Experimentally, Ba3CoSb2O9 (P63/mmc) has a volume of 14.29 Å³/atom (diffraction). Calculations on Ba3CoSb2O9 (P63/mmc) with r2SCAN+U yield a volume of 14.4 Å³ per atom.
With HSE06, we obtain for Y2Mn2O7 (Fd-3m) a computed least direct gap of 2.71 eV and a computed band gap with spin-orbit coupling of 2.70 eV.
Calculations on a (112̄0) slab of rhombohedral Rb₆SBr₄ (R3̄c) with r2SCAN+rVV10 yield an ionization potential of 3.42 eV.
Calculations on rhombohedral ordered Cd₀.₈Zn₀.₂O (R3m) with derived from HSE06, and from the study of doping limits (r2SCAN, against HSE06's band edges) yield a span between the two doping limits of 2.41 eV.
With HSE06, we obtain for monoclinic platinum(II) sulfate (C2/c) a computed band gap of 3.76 eV.
Calculations on a (101̄2) slab of hexagonal Ni₃Zr₂Si (P6₃/mmc) (nonmagnetic calculation) with PBEsol yield a work function of 3.48 eV.
Experimentally, As2Te3 (C2/m) has a formation enthalpy of -37.7 kJ/mol (monoclinic, 298.15 K). Calculations on α-arsenic telluride (C2/m) with r2SCAN+rVV10 yield an energy of formation of -0.01 eV per atom.
Calculations on monoclinic Pt₅B₂ (C2/c) with r2SCAN+rVV10 yield a density of 17.81 g/cm³, an energy above competing phases of 37 meV/atom, a cohesive energy of 6.38 eV/atom and a states at Fermi level of 0.36 per eV per atom.
With r2SCAN, we obtain for a (101) slab of monoclinic Al₂CdAu₇ (P2₁) a work function of 4.70 eV.
With r2SCAN+rVV10, we obtain for orthorhombic SnIn₄Te₇ (Pmn2₁) a density of 5.40 g/cm³, an energy above competing phases of 37 meV/atom and a cohesive energy of 2.99 eV/atom.
Measurements on ZnS (F-43m) find a density of 4080 kg/m³, or 4.08 g/cm³ (polycrystal, standard CVD) and a cohesive energy of 609 kJ/mol, or 3.16 eV per atom (zinc blende). With r2SCAN+rVV10, we obtain for zinc-blende ZnS a density of 4.18 g/cm³, an energy above competing phases of -571 meV/atom and a cohesive energy of 3.35 eV/atom.
Calculations on rhombohedral ordered ZnSe₀.₇₅S₀.₂₅ (R3m) with r2SCAN+rVV10 yield a volume of 21.6 Å³ per atom.
With r2SCAN, we obtain for Y2GaS (Cmcm) a net moment of 0.00 μB per atom.
Experimentally, Ti4AlN3 (P63/mmc) has a volume of 11.33 Å³/atom (diffraction). Calculations on Ti₄AlN₃ MAX phase with r2SCAN, at 300 K with vibrations yield a volume at 300 K with vibrations by r2SCAN of 11.37 Å³ per atom.
Calculations on tetragonal InPd₂O₄ (I4₁/a) with r2SCAN yield a volume of 11.3 Å³ per atom.
Calculations on monoclinic ordered Mg₀.₈Zn₀.₂O (C2/m) with a fit to the RPA's screening (on r2SCAN's bands) yield an inverse range of the screening of 1.48 Å⁻¹.